{"compound": "Sn4SiGe3", "space_group": "R3m", "method": "DFT (r2SCAN)", "mean atomic volume [Å³ per atom]": 28.5}
{"compound": "Zn₂GaFe₃", "space_group": "P6/mmm, no. 191", "method": "HSE12", "remark": "not the ground state", "electronic density of states near the Fermi level (within about 0.4 eV) [states/eV per atom]": 0.355, "highest spin moment of any atom [μ_B]": 3.002}
{"compound": "In₆P₂AsSb₃", "space_group": "P3m1, no. 156", "method": "DFT-LDA", "mean atomic volume [Å³ per atom]": 29.2}
{"compound": "stannite SnHgCu₂Se₄", "space_group": "I-42m, no. 121", "method": "DFT (r2SCAN)", "mean atomic volume [Å³ per atom]": 24.7, "observed": "volume 24.25 Å³/atom (diffraction)"}
{"compound": "ordered GaTe₀.₅S₀.₅", "space_group": "R3m, no. 160", "system": "at p = 2 GPa", "method": "DFT-LDA", "calculated direct gap Eg,dir [eV]": 0.475}
{"compound": "Mg4ZnCdO6", "space_group": "C2/m", "method": "hybrid DFT (HSE06)", "calculated bandgap [eV]": 4.17}
{"compound": "Al5Ga", "space_group": "Cmmm", "method": "r²SCAN+D3(BJ)", "electronic density of states near the Fermi level (within about 0.2 eV) [states/eV per atom]": 0.374}
{"compound": "ZrGeO4", "space_group": "I41/a", "system": "at 15 GPa", "method": "HSE06@PBE", "calculated direct gap Eg,dir [eV]": 6.410}
{"compound": "ordered Ga₀.₇₅Al₀.₂₅P₀.₂₅As₀.₇₅", "space_group": "Amm2, no. 38", "system": "(001) plane strained biaxially by +0.75%", "method": "MS-B86bl", "calculated bandgap [eV]": 1.02}
{"compound": "D019 Ir₃Mo", "system": "(0001) plane strained biaxially by -0.75%", "method": "PET-OMat-S (machine-learned potential)", "E_strained − E_unstrained [meV atom⁻¹]": 3.128, "average in-plane normal stress (+ tensile, − compressive) [GPa]": -5.115}
{"compound": "Ti5Re3", "space_group": "P4/mmm", "method": "hybrid DFT (HSE06)", "remark": "doubtful: it includes the strain energy of another functional's geometry", "enthalpy of formation [eV/atom]": -0.37}
{"compound": "AlAg₂Au₂", "space_group": "I4/mmm, no. 139", "method": "DFT (PBEsol)", "ρ0λ within the basal plane [10⁻¹⁶ Ω m²]": 9.195, "c-axis resistivity–mean free path product [10⁻¹⁶ Ω m²]": 11.86, "Poisson's ratio (Hill)": 0.420}